First-principles data

At the r2SCAN level, the (11-20) surface of Y2ScGaN4 [R3m] (6.6 Å film) shows a surface energy of 1.85 J/m2.

According to PET-OMat-S (machine-learned potential), a neutral Nb-on-Si antisite (site 2 of 2) in ScSi2NbO8 [I-4m2] (36-atom cell, from the pure elements) has a ΔEf of 2.72 eV.

At the PET-MAD-S 1.6 (machine-learned potential) level, the (100) surface of WMoC [I-4m2] (4.3 Å film) shows a surface energy of 2.34 J/m2.

According to r2SCAN, a two-dimensional structure of HfSSe [P3m1] (3 layers) (remark: doubtful) has a conduction band minimum below the vacuum level of 5.02 eV.

According to MACE-MPA-0 (machine-learned potential), a sheet of MoW3Te8 has a ΔEf of -0.17 eV per atom.

At the r2SCAN level, a B2NP(11-20) slab [R3m] (7.2 Å film) shows an ionization potential of 5.20 eV.

At the PBE0@PBE level, the (11-20) surface of Cd2PI [P3m1] (10.9 Å film) shows a calculated band-gap energy of 2.43 eV.

At the HSE06@PBE level, a two-dimensional structure of ordered GeS0.25Se0.75 [Pmc2_1] (2 layers) (remark: doubtful) shows an ionization potential of 4.91 eV.

According to PET-MAD-S 1.6 (machine-learned potential), a GeSiW(001) slab [C2/m] (6.1 Å film) has a surface energy of 1.37 J/m2.

At the optB88-vdW level, a sheet of graphite (C) [P63/mmc] (5 layers) (remark: doubtful) shows a cleaving energy of 0.51 J/m2.

At the LDA level, a two-dimensional structure of CuSe [Pmmn] (3 layers) shows a cleaving energy of 0.29 J/m2.

According to PBE, a CsCl-type HfRu(110) slab (13.8 Å film) has an average DOS within approximately ±0.2 eV of the Fermi level of 0.548 states/eV per atom.

According to PBEsol, the point defect Zn_{Si} in ordered TiSi0.5Ge0.5 [Pmmm] (1 in 8) has an average DOS within approximately ±0.4 eV of the Fermi level of 0.632 states/eV per atom.

According to PBE, ordered Sr0.5Ca0.5Mg2 [P6_3mc] (remark: doubtful) has an average DOS within approximately ±0.4 eV of the Fermi level of 0.736 states/eV per atom.

At the LDA level, the point defect Cl_{O} in rutile O2Ti (1 in 16) (remark: doubtful: it includes the strain energy of another functional's geometry) shows a ΔE_sub of 3.17 eV.

At the rev-vdW-DF2 level, ordered SnS0.5Se0.5 [P2_1/m] shows an average interlayer spacing of 11.48 Å.

At the r2SCAN level, C3Nb2Si2Ta3 [Imm2] shows an average DOS within approximately ±0.4 eV of the Fermi level of 0.467 states/eV per atom.

According to r2SCAN, an O7Sc2SiTi(010) slab [Cm] (13.0 Å film) has a surface energy of 1.39 J/m2.

According to PBEsol, a delta-AuSn(10-10) slab [P6_3/mmc] (11.3 Å film) has an average DOS within approximately ±0.2 eV of the Fermi level of 0.491 states/eV per atom.

At the PBEsol level, the point defect La_{Y}[0] in Al2LaO6Y [R32] (40-atom cell) shows a mean radial displacement of the defect's first coordination shell (positive outward) of 0.114 Å and a maximum host-atom displacement Δr_max of 0.114 Å.

According to LDA, the point defect H_{i}[0] in AlSc [R-3m] (under +4.5% of biaxial strain in the (111) plane, 32-atom cell) has an average DOS within approximately ±0.4 eV of the Fermi level of 0.645 states/eV per atom.

According to PBEsol, RhNiAl2 [P4/mmm] has an average DOS within approximately ±0.2 eV of the Fermi level of 0.414 states/eV per atom and a Fermi velocity averaged over the Fermi surface of 4.838 10⁵ m/s.

At the MEAM (force field) level, a FeMnNi2(100) slab [I-4m2] (3.6 Å film) shows a surface energy of 1.98 J/m2.

According to PBE, HfS4V [P2/c] (remark: doubtful: it includes the strain energy of another functional's geometry) has a ΔEf of -1.20 eV per atom.

At the WC level, a sheet of Si3H (with Cl for the outermost H) shows a conduction band minimum below the vacuum level of 4.84 eV.

At the MS2 level, a GaLiSe2(11-20) slab [R3m] (4.1 Å film) shows a calculated direct gap Eg,dir of 3.036 eV. In the lab, bulk GaLiSe2 (Pna21) shows a band gap of 3.34 eV (single crystal, 298 K).

According to PET-OMat-S (machine-learned potential), the point defect V_{Nb}[0] in ordered LiTa0.5Nb0.5O3 [R3] (40-atom cell, from the pure elements) has a ΔEf of 16.44 eV.

At the PBE+U level, ordered Ba0.5Sr0.5TiO3 [I4mm] shows a calculated band-gap energy of 2.16 eV. Experimentally, Ba0.5Sr0.5TiO3 (alloy, Pm-3m) has a band gap of 3.46 eV (film, optical absorption edge).

At the TPSS level, AlAs shows an atomic volume of 23.2 Å³ per atom. In experiments on it, the volume is 22.67 Å³/atom (diffraction).

At the rev-vdW-DF2 level, As2Cl2CoP [C2] (remark: doubtful: the gap is so narrow that the bands may be inverted) shows a hole conductivity effective mass (directional harmonic mean) of 0.668 m0.

At the PBEsol level, an ordered Sn0.5Si0.5O2(010) slab [Cmmm] (6.4 Å film) shows a conduction band minimum below the vacuum level of 5.93 eV.

At the PBE+D3(BJ) level, a two-dimensional structure of CdCl2 [R-3m] (3 layers) shows a conduction band minimum below the vacuum level of 4.34 eV.